## Sc4B3Bi (P321)
the learned potential PET-MAD, at its own relaxed structure and not DFT's results
equilibrium volume predicted by a machine-learned interatomic potential: 16.63 Å^3/atom
ML-potential energy of formation for structures optimised with the same potential: -0.673 eV/atom
ΔE_MLIP vs. competing phases (all phases MLIP-relaxed): 101 meV/atom

## BaTi5GaN2 (Cmcm)
the learned potential PET-MAD, at its own relaxed structure and not DFT's results
equilibrium volume predicted by a machine-learned interatomic potential: 18.59 Å^3/atom
ML-potential energy of formation for structures optimised with the same potential: -1.055 eV/atom
ΔE_MLIP vs. competing phases (all phases MLIP-relaxed): 85 meV/atom

## rhombohedral Ba2Cu3 (No. 166)
the learned potential PET-MAD, at its own relaxed structure and not DFT's results
equilibrium volume predicted by a machine-learned interatomic potential: 33.07 Å^3/atom
ML-potential energy of formation for structures optimised with the same potential: -0.005 eV/atom
ΔE_MLIP vs. competing phases (all phases MLIP-relaxed): 49 meV/atom

## triclinic Ga2MoO6 (No. 2)
the learned potential PET-MAD, at its own relaxed structure and not DFT's results
equilibrium volume predicted by a machine-learned interatomic potential: 11.59 Å^3/atom
ML-potential energy of formation for structures optimised with the same potential: -2.022 eV/atom
ΔE_MLIP vs. competing phases (all phases MLIP-relaxed): 57 meV/atom

## trigonal In2Mo2O9 (No. 150)
the learned potential PET-OMATPES, at its own relaxed structure and not DFT's results
equilibrium volume predicted by a machine-learned interatomic potential: 15.18 Å^3/atom
ML-potential energy of formation for structures optimised with the same potential: -1.891 eV/atom
ΔE_MLIP vs. competing phases (all phases MLIP-relaxed): 112 meV/atom

## trigonal N3Nd2Zr3 (No. 147)
the learned potential PET-OMat, at its own relaxed structure and not DFT's results
equilibrium volume predicted by a machine-learned interatomic potential: 18.07 Å^3/atom
ML-potential energy of formation for structures optimised with the same potential: -1.261 eV/atom
ΔE_MLIP vs. competing phases (all phases MLIP-relaxed): 57 meV/atom

## LaBiS3 (P21/m)
the learned potential PET-MAD, at its own relaxed structure and not DFT's results
equilibrium volume predicted by a machine-learned interatomic potential: 26.49 Å^3/atom
ML-potential energy of formation for structures optimised with the same potential: -1.439 eV/atom
ΔE_MLIP vs. competing phases (all phases MLIP-relaxed): 37 meV/atom

## orthorhombic AuSi (No. 63)
the learned potential PET-MAD, at its own relaxed structure and not DFT's results
equilibrium volume predicted by a machine-learned interatomic potential: 19.45 Å^3/atom
ML-potential energy of formation for structures optimised with the same potential: 0.095 eV/atom
ΔE_MLIP vs. competing phases (all phases MLIP-relaxed): 97 meV/atom

## orthorhombic ordered BaSn0.5Ge0.5O3 (No. 62)
the learned potential PET-MAD, at its own relaxed structure and not DFT's results
equilibrium volume predicted by a machine-learned interatomic potential: 16.08 Å^3/atom
ML-potential energy of formation for structures optimised with the same potential: -2.457 eV/atom
ΔE_MLIP vs. competing phases (all phases MLIP-relaxed): 40 meV/atom

## monoclinic Ca2La2O5 (No. 12)
the learned potential PET-MAD, at its own relaxed structure and not DFT's results
equilibrium volume predicted by a machine-learned interatomic potential: 15.53 Å^3/atom
ML-potential energy of formation for structures optimised with the same potential: -3.428 eV/atom
ΔE_MLIP vs. competing phases (all phases MLIP-relaxed): 51 meV/atom

## tetragonal AlNbSiZn (No. 119)
the learned potential PET-MAD, at its own relaxed structure and not DFT's results
equilibrium volume predicted by a machine-learned interatomic potential: 14.63 Å^3/atom
ML-potential energy of formation for structures optimised with the same potential: -0.310 eV/atom
ΔE_MLIP vs. competing phases (all phases MLIP-relaxed): 95 meV/atom

## tetragonal In4Sr (No. 139)
the learned potential PET-MAD, at its own relaxed structure and not DFT's results
equilibrium volume predicted by a machine-learned interatomic potential: 29.00 Å^3/atom
ML-potential energy of formation for structures optimised with the same potential: -0.413 eV/atom
ΔE_MLIP vs. competing phases (all phases MLIP-relaxed): -14 meV/atom

## CuF (P3121)
the learned potential PET-MAD, at its own relaxed structure and not DFT's results
equilibrium volume predicted by a machine-learned interatomic potential: 12.48 Å^3/atom
ML-potential energy of formation for structures optimised with the same potential: -1.130 eV/atom
ΔE_MLIP vs. competing phases (all phases MLIP-relaxed): 146 meV/atom

## tetragonal C6Th5 (No. 123)
the learned potential PET-MAD, at its own relaxed structure and not DFT's results
equilibrium volume predicted by a machine-learned interatomic potential: 17.21 Å^3/atom
ML-potential energy of formation for structures optimised with the same potential: -0.421 eV/atom
ΔE_MLIP vs. competing phases (all phases MLIP-relaxed): 55 meV/atom

## trigonal Al2GeSe6Zn (No. 164)
the learned potential PET-MAD, at its own relaxed structure and not DFT's results
equilibrium volume predicted by a machine-learned interatomic potential: 23.97 Å^3/atom
ML-potential energy of formation for structures optimised with the same potential: -0.653 eV/atom
ΔE_MLIP vs. competing phases (all phases MLIP-relaxed): 143 meV/atom

## orthorhombic N8ScTi6 (No. 47)
the learned potential PET-MAD, at its own relaxed structure and not DFT's results
equilibrium volume predicted by a machine-learned interatomic potential: 10.25 Å^3/atom
ML-potential energy of formation for structures optimised with the same potential: -1.846 eV/atom
ΔE_MLIP vs. competing phases (all phases MLIP-relaxed): 45 meV/atom

## tetragonal Te3Y2 (No. 115)
the learned potential PET-MAD, at its own relaxed structure and not DFT's results
equilibrium volume predicted by a machine-learned interatomic potential: 31.88 Å^3/atom
ML-potential energy of formation for structures optimised with the same potential: -1.665 eV/atom
ΔE_MLIP vs. competing phases (all phases MLIP-relaxed): 54 meV/atom

## tetragonal SbZn (No. 129)
the learned potential PET-MAD, at its own relaxed structure and not DFT's results
equilibrium volume predicted by a machine-learned interatomic potential: 22.69 Å^3/atom
ML-potential energy of formation for structures optimised with the same potential: 0.095 eV/atom
ΔE_MLIP vs. competing phases (all phases MLIP-relaxed): 179 meV/atom
measured: SbZn (Pbca): volume = 24.41 Å³/atom (diffraction), formation enthalpy = -15.8 kJ/mol (298 K, drop solution calorimetry in liquid tin)

## hexagonal Al3IrMo (No. 189)
the learned potential PET-MAD, at its own relaxed structure and not DFT's results
equilibrium volume predicted by a machine-learned interatomic potential: 14.87 Å^3/atom
ML-potential energy of formation for structures optimised with the same potential: -0.543 eV/atom
ΔE_MLIP vs. competing phases (all phases MLIP-relaxed): 109 meV/atom

## monoclinic FePdW2 (No. 15)
the learned potential PET-OMATPES, at its own relaxed structure and not DFT's results
equilibrium volume predicted by a machine-learned interatomic potential: 14.85 Å^3/atom
ML-potential energy of formation for structures optimised with the same potential: -0.007 eV/atom
ΔE_MLIP vs. competing phases (all phases MLIP-relaxed): 58 meV/atom

## monoclinic Al2Mn (No. 12)
the learned potential PET-OMATPES, at its own relaxed structure and not DFT's results
equilibrium volume predicted by a machine-learned interatomic potential: 14.14 Å^3/atom
ML-potential energy of formation for structures optimised with the same potential: -0.290 eV/atom
ΔE_MLIP vs. competing phases (all phases MLIP-relaxed): 1 meV/atom

## monoclinic InN5Si3 (No. 11)
the learned potential PET-MAD, at its own relaxed structure and not DFT's results
equilibrium volume predicted by a machine-learned interatomic potential: 11.88 Å^3/atom
ML-potential energy of formation for structures optimised with the same potential: -0.853 eV/atom
ΔE_MLIP vs. competing phases (all phases MLIP-relaxed): 156 meV/atom

## CuNbO3 (P-1)
the learned potential PET-MAD, at its own relaxed structure and not DFT's results
equilibrium volume predicted by a machine-learned interatomic potential: 13.44 Å^3/atom
ML-potential energy of formation for structures optimised with the same potential: -2.137 eV/atom
ΔE_MLIP vs. competing phases (all phases MLIP-relaxed): 28 meV/atom
measured: CuNbO3 (C2/m): volume = 13.54 Å³/atom (diffraction)

## triclinic Cl5TlZn2 (No. 1)
the learned potential PET-MAD, at its own relaxed structure and not DFT's results
equilibrium volume predicted by a machine-learned interatomic potential: 27.14 Å^3/atom
ML-potential energy of formation for structures optimised with the same potential: -1.346 eV/atom
ΔE_MLIP vs. competing phases (all phases MLIP-relaxed): 13 meV/atom

## monoclinic Hf2NNi5 (No. 5)
the learned potential PET-OMATPES, at its own relaxed structure and not DFT's results
equilibrium volume predicted by a machine-learned interatomic potential: 12.11 Å^3/atom
ML-potential energy of formation for structures optimised with the same potential: -0.675 eV/atom
ΔE_MLIP vs. competing phases (all phases MLIP-relaxed): 79 meV/atom

## monoclinic O3Sc2 (No. 12)
the learned potential PET-MAD, at its own relaxed structure and not DFT's results
equilibrium volume predicted by a machine-learned interatomic potential: 12.77 Å^3/atom
ML-potential energy of formation for structures optimised with the same potential: -3.712 eV/atom
ΔE_MLIP vs. competing phases (all phases MLIP-relaxed): 165 meV/atom
measured: O3Sc2 (Ia-3): volume = 11.96 Å³/atom (diffraction), formation enthalpy = -1910.6 kJ/mol

## orthorhombic BIrY (No. 33)
the learned potential PET-MAD, at its own relaxed structure and not DFT's results
equilibrium volume predicted by a machine-learned interatomic potential: 16.21 Å^3/atom
ML-potential energy of formation for structures optimised with the same potential: -0.617 eV/atom
ΔE_MLIP vs. competing phases (all phases MLIP-relaxed): 206 meV/atom

## Sr2C3 (C2/m)
the learned potential PET-MAD, at its own relaxed structure and not DFT's results
equilibrium volume predicted by a machine-learned interatomic potential: 17.23 Å^3/atom
ML-potential energy of formation for structures optimised with the same potential: -0.174 eV/atom
ΔE_MLIP vs. competing phases (all phases MLIP-relaxed): 11 meV/atom

## triclinic Ag2CuP (No. 1)
the learned potential PET-MAD, at its own relaxed structure and not DFT's results
equilibrium volume predicted by a machine-learned interatomic potential: 16.27 Å^3/atom
ML-potential energy of formation for structures optimised with the same potential: -0.013 eV/atom
ΔE_MLIP vs. competing phases (all phases MLIP-relaxed): 51 meV/atom

## cubic Mo2N4P (No. 227)
the learned potential PET-MAD, at its own relaxed structure and not DFT's results
equilibrium volume predicted by a machine-learned interatomic potential: 9.84 Å^3/atom
ML-potential energy of formation for structures optimised with the same potential: -0.573 eV/atom
ΔE_MLIP vs. competing phases (all phases MLIP-relaxed): -66 meV/atom

## triclinic Li4O3 (No. 2)
the learned potential PET-MAD, at its own relaxed structure and not DFT's results
equilibrium volume predicted by a machine-learned interatomic potential: 8.45 Å^3/atom
ML-potential energy of formation for structures optimised with the same potential: -1.676 eV/atom
ΔE_MLIP vs. competing phases (all phases MLIP-relaxed): 61 meV/atom

## hexagonal Ca2NiSn (No. 194)
the learned potential PET-OMATPES, at its own relaxed structure and not DFT's results
equilibrium volume predicted by a machine-learned interatomic potential: 24.88 Å^3/atom
ML-potential energy of formation for structures optimised with the same potential: -0.316 eV/atom
ΔE_MLIP vs. competing phases (all phases MLIP-relaxed): 252 meV/atom